Relaxed structures from a DFT study of Ca on Pb's site in PbS (Fm-3m)

They can include metastable forms and reference structures, such as a clean host or a free molecule. Learned potentials proposed many of the starting structures, and made any amorphous part.

A periodic cell (CaPb26S27), relaxed in r2SCAN+rVV10:
54
Lattice="8.9129 0 -8.9129 0 8.9129 -8.9129 8.9129 8.9129 0" pbc="T T T"
S 8.904 8.911 -14.933
Pb 11.877 8.912 -14.857
S 11.882 11.882 -14.858
S 14.86 14.857 -14.858
Pb 8.909 2.965 -11.871
S 8.911 5.94 -11.876
Pb 11.874 5.947 -11.886
S 5.94 8.913 -11.888
Pb 8.903 8.911 -11.891
S 11.89 8.914 -11.894
Pb 14.848 8.916 -11.888
S 8.912 11.887 -11.875
Pb 11.877 11.882 -11.887
S 14.855 11.883 -11.884
Pb 14.848 14.85 -11.889
S 11.883 14.855 -11.886
S 8.912 2.882 -8.915
Pb 5.952 2.965 -8.913
Pb 11.862 2.969 -8.917
S 5.952 5.942 -8.916
Pb 8.909 5.925 -8.918
S 11.877 5.941 -8.913
S 2.894 8.913 -8.922
Pb 5.933 8.912 -8.924
S 8.911 8.914 -8.911
Pb 11.892 8.914 -8.909
S 14.931 8.915 -8.905
S 5.951 11.885 -8.916
Pb 8.91 11.899 -8.914
S 11.876 11.886 -8.913
S 8.914 14.945 -8.913
Pb 11.862 14.858 -8.921
Pb 8.906 2.966 -5.958
S 8.916 5.941 -5.951
Pb 11.881 5.938 -5.951
S 8.915 11.884 -5.951
Pb 8.905 14.86 -5.96
S 5.944 2.97 -5.947
S 2.97 5.944 -5.945
Pb 5.938 5.941 -5.949
S 5.941 8.913 -5.943
Pb 8.916 8.914 -5.933
S 11.888 8.914 -5.943
Pb 14.852 8.913 -5.947
Pb 5.937 11.886 -5.95
Pb 11.877 11.887 -5.948
S 2.969 2.973 -2.973
Pb 5.938 2.978 -2.973
S 5.943 5.944 -2.971
Pb 8.909 5.948 -2.96
Pb 11.87 8.913 -2.96
S 8.92 8.915 -2.896
Pb 5.95 5.949 -0.001
Ca 8.912 8.913 -0.001

A periodic cell (CaPb26S27, charge +2), relaxed in r2SCAN+rVV10:
54
Lattice="8.9129 0 -8.9129 0 8.9129 -8.9129 8.9129 8.9129 0" pbc="T T T"
S 8.244 8.914 -15.66
S 11.857 11.879 -14.861
Pb 11.86 8.913 -14.8
Pb 14.802 11.962 -14.804
S 14.808 14.853 -14.813
Pb 8.919 3.025 -11.927
S 8.906 5.957 -11.914
Pb 8.938 8.913 -11.878
S 11.882 8.912 -11.878
Pb 14.794 8.912 -11.871
S 8.906 11.873 -11.911
Pb 11.88 11.916 -11.882
S 14.861 11.871 -11.855
Pb 8.914 14.805 -11.929
S 11.885 14.873 -11.886
Pb 14.845 14.798 -11.829
S 5.965 8.91 -11.663
S 9.109 8.913 -9.116
S 8.98 2.907 -8.981
Pb 8.958 5.842 -8.967
Pb 8.96 11.984 -8.964
S 8.979 14.919 -8.982
Pb 6.013 3.008 -8.864
Pb 11.921 3.024 -8.922
S 5.993 5.892 -8.871
S 11.907 5.954 -8.909
S 3.09 8.912 -8.9
Pb 5.946 8.914 -8.874
Pb 11.868 8.911 -8.942
S 5.992 11.939 -8.87
S 11.912 11.87 -8.906
Pb 6.005 14.818 -8.87
Pb 11.92 14.801 -8.921
S 15.656 8.912 -8.248
Pb 8.862 3.012 -6.014
S 8.867 5.888 -5.997
Pb 8.865 8.912 -5.954
S 11.651 8.918 -5.962
S 8.87 11.932 -5.996
Pb 8.859 14.817 -6.018
Pb 2.913 3.026 -5.934
S 5.899 2.975 -5.898
Pb 5.885 5.864 -5.894
Pb 11.823 5.891 -5.939
S 2.94 5.955 -5.948
S 5.706 8.913 -5.716
Pb 14.511 8.915 -5.61
S 8.902 8.916 -3.094
S 2.973 2.954 -2.972
Pb 2.966 5.908 -2.97
Pb 11.876 8.915 -2.975
Pb 5.931 3.027 -2.917
S 5.945 5.95 -2.948
Ca 9.279 8.914 -0.37

A periodic cell (CaPb63S64), relaxed in r2SCAN+rVV10:
128
Lattice="-11.8838 0 11.8838 0 11.8838 11.8838 -11.8838 11.8838 0" pbc="T T T"
Pb -2.959 2.957 0.001
Pb -5.944 5.942 0
S -11.888 11.884 2.877
Pb -2.958 0 2.957
Pb -5.943 2.972 2.972
S -2.973 2.97 2.97
Pb -0.003 2.957 2.957
Pb -8.917 5.945 2.97
S -5.945 5.943 2.971
Pb -2.973 5.939 2.97
S -8.918 8.914 2.969
Pb -5.947 8.915 2.972
Pb -8.933 11.884 2.954
Pb -5.944 0 5.942
Pb -8.916 2.973 5.944
S -5.945 2.971 5.942
Pb -2.975 2.972 5.941
S -8.917 5.943 5.942
Pb -5.945 5.943 5.942
S -2.974 5.943 5.943
Pb -0.003 5.942 5.942
S -11.887 8.917 5.941
Pb -8.916 8.915 5.94
S -5.945 8.915 5.942
Pb -2.974 8.916 5.945
S -14.854 11.884 5.943
Pb -11.889 11.885 5.939
S -8.919 11.884 5.937
Pb -5.944 11.884 5.943
S -11.887 14.851 5.942
Pb -8.915 14.853 5.94
Pb -8.931 0 8.929
Pb -11.887 2.956 8.928
S -8.917 2.969 8.915
Pb -5.946 2.973 8.913
S -11.886 5.937 8.914
Pb -8.917 5.939 8.914
S -5.945 5.943 8.914
Pb -2.973 5.945 8.914
S -14.859 8.912 8.912
Pb -11.886 8.906 8.905
S -8.914 8.911 8.911
Pb -5.942 8.916 8.913
S -2.972 8.914 8.915
Pb -0.003 8.928 8.928
S -17.828 11.884 8.917
Pb -14.864 11.884 8.907
S -11.88 11.884 8.895
Pb -8.909 11.884 8.907
S -5.939 11.884 8.917
Pb -2.957 11.884 8.93
S -14.859 14.857 8.912
Pb -11.885 14.862 8.906
S -8.914 14.857 8.912
Pb -5.941 14.852 8.913
S -11.887 17.83 8.914
Pb -8.917 17.829 8.915
S -11.886 2.884 11.884
Pb -8.93 2.957 11.884
S -14.857 5.937 11.885
Pb -11.886 5.932 11.885
S -8.916 5.938 11.884
Pb -5.944 5.943 11.884
S -17.83 8.917 11.884
Pb -14.866 8.906 11.885
S -11.886 8.902 11.884
Pb -8.908 8.906 11.884
S -5.944 8.917 11.884
Pb -2.959 8.927 11.884
S -20.893 11.884 11.882
Pb -17.832 11.884 11.882
S -14.876 11.884 11.891
Pb -11.887 11.884 11.885
S -8.896 11.884 11.879
Pb -5.94 11.884 11.886
S -2.879 11.884 11.887
Ca -0.003 11.884 11.884
S -17.829 14.851 11.885
Pb -14.865 14.862 11.886
S -11.885 14.866 11.885
Pb -8.907 14.862 11.884
S -5.942 14.851 11.885
S -14.857 17.83 11.885
Pb -11.887 17.836 11.884
S -8.916 17.831 11.884
Pb -8.93 20.811 11.884
S -11.886 20.884 11.885
Pb -11.887 20.811 14.841
S -11.887 5.938 14.855
Pb -8.917 5.939 14.854
S -14.86 8.911 14.858
Pb -11.888 8.906 14.863
S -8.915 8.912 14.857
Pb -5.943 8.912 14.856
S -17.833 11.884 14.853
Pb -14.864 11.884 14.862
S -11.892 11.884 14.874
Pb -8.909 11.884 14.862
S -5.945 11.884 14.852
S -20.802 14.854 14.854
Pb -17.831 14.853 14.856
S -14.86 14.857 14.858
Pb -11.887 14.862 14.863
S -8.915 14.856 14.857
S -17.829 17.826 14.855
Pb -14.857 17.829 14.854
S -11.887 17.831 14.854
S -14.857 20.798 14.854
S -11.887 8.917 17.827
Pb -8.916 8.911 17.828
S -14.854 11.884 17.832
Pb -11.885 11.883 17.83
S -8.919 11.884 17.826
S -17.829 14.854 17.827
Pb -14.858 14.853 17.83
S -11.887 14.851 17.828
S -20.801 17.825 17.826
Pb -17.829 17.825 17.826
S -14.857 17.826 17.827
Pb -11.887 17.826 17.826
S -17.829 20.797 17.826
Pb -14.858 20.796 17.824
S -14.856 14.855 20.8
S -17.828 17.825 20.798
Pb -14.856 17.823 20.798
S -20.801 20.799 20.799
Pb -17.831 20.796 20.797
S -11.884 11.884 20.891

A periodic cell (CaPb26S27), relaxed in HSE06:
54
Lattice="8.9129 0 -8.9129 0 8.9129 -8.9129 8.9129 8.9129 0" pbc="T T T"
S 8.904 8.911 -14.933
Pb 11.877 8.912 -14.857
S 11.882 11.882 -14.858
S 14.86 14.857 -14.858
Pb 8.909 2.965 -11.871
S 8.911 5.94 -11.876
Pb 11.874 5.947 -11.886
S 5.94 8.913 -11.888
Pb 8.903 8.911 -11.891
S 11.89 8.914 -11.894
Pb 14.848 8.916 -11.888
S 8.912 11.887 -11.875
Pb 11.877 11.882 -11.887
S 14.855 11.883 -11.884
Pb 14.848 14.85 -11.889
S 11.883 14.855 -11.886
S 8.912 2.882 -8.915
Pb 5.952 2.965 -8.913
Pb 11.862 2.969 -8.917
S 5.952 5.942 -8.916
Pb 8.909 5.925 -8.918
S 11.877 5.941 -8.913
S 2.894 8.913 -8.922
Pb 5.933 8.912 -8.924
S 8.911 8.914 -8.911
Pb 11.892 8.914 -8.909
S 14.931 8.915 -8.905
S 5.951 11.885 -8.916
Pb 8.91 11.899 -8.914
S 11.876 11.886 -8.913
S 8.914 14.945 -8.913
Pb 11.862 14.858 -8.921
Pb 8.906 2.966 -5.958
S 8.916 5.941 -5.951
Pb 11.881 5.938 -5.951
S 8.915 11.884 -5.951
Pb 8.905 14.86 -5.96
S 5.944 2.97 -5.947
S 2.97 5.944 -5.945
Pb 5.938 5.941 -5.949
S 5.941 8.913 -5.943
Pb 8.916 8.914 -5.933
S 11.888 8.914 -5.943
Pb 14.852 8.913 -5.947
Pb 5.937 11.886 -5.95
Pb 11.877 11.887 -5.948
S 2.969 2.973 -2.973
Pb 5.938 2.978 -2.973
S 5.943 5.944 -2.971
Pb 8.909 5.948 -2.96
Pb 11.87 8.913 -2.96
S 8.92 8.915 -2.896
Pb 5.95 5.949 -0.001
Ca 8.912 8.913 -0.001

A periodic cell (CaPb26S27, charge +2), relaxed in HSE06:
54
Lattice="8.9129 0 -8.9129 0 8.9129 -8.9129 8.9129 8.9129 0" pbc="T T T"
S 8.233 8.914 -15.658
S 11.851 11.885 -14.857
Pb 11.906 8.913 -14.795
Pb 14.797 11.963 -14.801
S 14.808 14.852 -14.812
Pb 8.915 3.026 -11.924
S 8.911 5.95 -11.919
S 11.88 8.913 -11.878
Pb 14.786 8.913 -11.916
S 8.913 11.878 -11.915
Pb 11.877 11.918 -11.881
Pb 8.912 14.802 -11.925
S 11.883 14.875 -11.887
Pb 8.939 8.913 -11.838
S 14.857 11.879 -11.847
Pb 14.849 14.798 -11.829
S 5.953 8.909 -11.67
S 9.096 8.913 -9.101
S 8.98 2.919 -8.982
Pb 8.962 5.849 -8.973
Pb 8.965 11.977 -8.97
S 8.98 14.907 -8.982
Pb 6.018 3.03 -8.854
Pb 11.918 3.025 -8.919
S 5.994 5.895 -8.875
S 11.913 5.949 -8.914
S 3.089 8.911 -8.916
Pb 5.92 8.913 -8.904
Pb 11.831 8.913 -8.946
S 5.994 11.937 -8.873
S 11.917 11.877 -8.912
Pb 6.012 14.795 -8.859
Pb 11.917 14.799 -8.92
S 15.655 8.912 -8.24
Pb 8.852 3.033 -6.019
S 8.872 5.89 -5.997
S 8.874 11.931 -5.997
Pb 8.848 14.796 -6.025
S 5.897 2.975 -5.897
S 2.933 5.948 -5.945
Pb 5.882 5.864 -5.891
Pb 11.822 5.887 -5.943
Pb 8.895 8.913 -5.928
S 11.66 8.918 -5.95
Pb 11.823 11.942 -5.941
S 5.723 8.914 -5.732
Pb 14.524 8.913 -5.62
S 8.918 8.916 -3.092
S 2.972 2.952 -2.973
Pb 2.963 5.907 -2.969
Pb 11.875 8.914 -2.972
Pb 5.937 3.027 -2.916
S 5.943 5.942 -2.94
Ca 9.267 8.913 -0.358

A periodic cell (CaPb26S27), relaxed in DD-RSH-CAM:
54
Lattice="8.9129 0 -8.9129 0 8.9129 -8.9129 8.9129 8.9129 0" pbc="T T T"
S 8.913 8.913 -14.948
S 11.884 11.885 -14.86
S 14.855 14.85 -14.858
Pb 8.91 2.963 -11.869
S 8.916 5.944 -11.875
S 5.946 8.914 -11.882
Pb 8.894 8.914 -11.901
S 11.884 8.912 -11.885
S 8.913 11.884 -11.877
Pb 11.877 11.885 -11.889
S 14.855 11.884 -11.886
S 11.881 14.856 -11.88
Pb 14.848 14.856 -11.884
Ca 8.909 0 -8.91
S 8.916 2.866 -8.913
Pb 5.958 2.962 -8.915
Pb 11.862 2.961 -8.92
S 5.95 5.942 -8.912
Pb 8.902 5.924 -8.915
S 11.877 5.942 -8.915
S 2.871 8.912 -8.925
Pb 5.925 8.912 -8.922
S 8.913 8.913 -8.918
Pb 11.897 8.916 -8.9
S 14.947 8.914 -8.914
S 5.949 11.886 -8.913
Pb 8.906 11.901 -8.915
S 11.876 11.886 -8.914
Pb 11.86 14.864 -8.917
S 8.916 14.961 -8.915
Pb 8.905 2.962 -5.962
Pb 14.86 8.915 -5.953
S 8.913 11.885 -5.951
Pb 8.908 14.865 -5.966
S 5.945 2.977 -5.945
S 2.974 5.942 -5.945
Pb 5.938 5.947 -5.948
S 8.912 5.939 -5.949
Pb 11.873 5.944 -5.945
Pb 2.966 8.911 -5.948
S 5.939 8.913 -5.939
Pb 8.916 8.913 -5.931
S 11.883 8.914 -5.95
Pb 5.939 11.877 -5.949
Pb 11.877 11.884 -5.943
S 2.968 2.972 -2.968
Pb 5.936 2.973 -2.971
Pb 2.967 5.94 -2.979
S 5.944 5.942 -2.972
Pb 8.906 5.949 -2.958
Pb 5.939 8.912 -2.974
Pb 11.872 8.915 -2.965
S 8.92 8.914 -2.874
Pb 5.958 5.951 -0.007

A periodic cell (CaPb26S27, charge +2), relaxed in DD-RSH-CAM:
54
Lattice="8.9129 0 -8.9129 0 8.9129 -8.9129 8.9129 8.9129 0" pbc="T T T"
S 8.234 8.915 -15.661
S 11.851 11.884 -14.856
Pb 11.892 8.914 -14.793
Pb 14.799 11.959 -14.802
S 14.809 14.852 -14.813
Pb 8.914 3.025 -11.924
S 8.911 5.952 -11.919
S 11.88 8.913 -11.877
Pb 14.784 8.912 -11.903
S 8.913 11.878 -11.915
Pb 11.878 11.919 -11.881
Pb 8.912 14.804 -11.925
S 11.884 14.878 -11.887
Pb 8.941 8.913 -11.849
S 14.857 11.878 -11.846
Pb 14.849 14.799 -11.829
S 5.956 8.909 -11.664
S 9.1 8.913 -9.106
S 8.98 2.912 -8.982
Pb 8.96 5.852 -8.972
Pb 8.964 11.974 -8.968
S 8.98 14.915 -8.982
Pb 6.017 3.021 -8.855
Pb 11.918 3.024 -8.917
S 5.992 5.893 -8.876
S 11.913 5.949 -8.914
S 3.091 8.911 -8.913
Pb 5.933 8.913 -8.893
Pb 11.842 8.913 -8.948
S 5.992 11.939 -8.874
S 11.917 11.876 -8.912
Pb 6.01 14.805 -8.861
Pb 11.917 14.801 -8.919
S 15.657 8.912 -8.241
Pb 8.854 3.022 -6.018
S 8.873 5.888 -5.995
S 11.653 8.918 -5.952
S 8.875 11.933 -5.996
Pb 8.849 14.806 -6.024
S 5.898 2.974 -5.898
S 2.932 5.949 -5.944
Pb 5.883 5.868 -5.893
Pb 11.822 5.889 -5.944
Pb 8.883 8.913 -5.94
Pb 11.823 11.94 -5.942
S 5.716 8.914 -5.726
Pb 14.524 8.913 -5.62
S 8.915 8.916 -3.093
S 2.972 2.949 -2.973
Pb 2.964 5.907 -2.969
Pb 11.876 8.914 -2.973
Pb 5.939 3.025 -2.915
S 5.942 5.943 -2.939
Ca 9.271 8.913 -0.362
